First-principles data

1. AgCsF₃ (C2/m): DFT-PBEsol density of states within about 0.4 eV of the Fermi energy 0.259 states/eV per atom
2. LiCsSeO₄(1 1 0) surface (F4̄3m), slab thickness = 11.5 Å: DFT-HSE06 computed min. direct gap 5.863 eV
3. NiCl₂ (nickelous chloride) (P6₃mc): r2SCAN+rVV10 largest local magnetic moment (spin contribution) 1.594 μB; vs experiment: NiCl2 (R-3m): ordered moment 2.11 μB (for Ni)
4. Fe₄ZrCaSi₄ (P4/mmm): PBEsol+DMFT highest long-lived on-site d-electron moment in the paramagnetic (PM) phase 0.397 μB, largest instantaneous d-shell moment m_inst 1.704 μB
5. Pd₂Ge (P31m), vanadium on the Pd site (11-fold site), on 1 of 18 sublattice sites: DFT-PBEsol substitutional energy 1.27 eV
6. Al₂Ga₃As₄Sb (Cm): DFT-PBEsol computed largest spacing between adjacent energy levels near the Fermi level 0.696 eV, computed energy separation between the highest filled and lowest empty states 0.696 eV
7. Ru3RhCo3 (R3m), (11-20) surface, 6.5 Å film: DFT-PBEsol density of states within about 0.2 eV of the Fermi energy 1.351 states/eV per atom, spin polarization near EF -9.40 %, largest local magnetic moment (spin contribution) 1.735 μB
8. Sn₂HfS₃Se₃, Pb on the Sn site (next to 4 S and 2 Se) in a sheet, Pb doping level: 10%: DFT-PBEsol conduction band minimum below the vacuum level 5.76 eV
9. ordered Zr₀.₅Ti₀.₅Mn₂, (101̄0) thin film, approx. thickness 12 Å, Co instead of the outermost Mn: DFT-PBEsol (remark: doubtful) average nearest-neighbor distance 2.447 angstrom, thickness t measured between outermost atomic centres 11.23 angstrom, dNN between a substituted site and the rest of the film 2.335 angstrom
10. CaMnSb2 (P4/nmm): PBEsol+DMFT (remark: not the ground state) highest long-lived on-site d-electron moment in the paramagnetic (PM) phase 3.342 μB, largest instantaneous d-shell moment m_inst 3.516 μB
11. CdTe (cadmium(II) telluride) (Pbca), (0 1 0) surface, slab thickness = 13.8 Å: HISS+SOC (remark: doubtful: it includes the strain energy of another functional's geometry) surface energy per unit area 0.18 J m⁻²
12. Sc₂GeTe (R3m), Sb on the Te site, on 1 of 7 sublattice sites: DFT-HSE06 (remark: doubtful: it includes the strain energy of another functional's geometry) substitutional energy 1.14 eV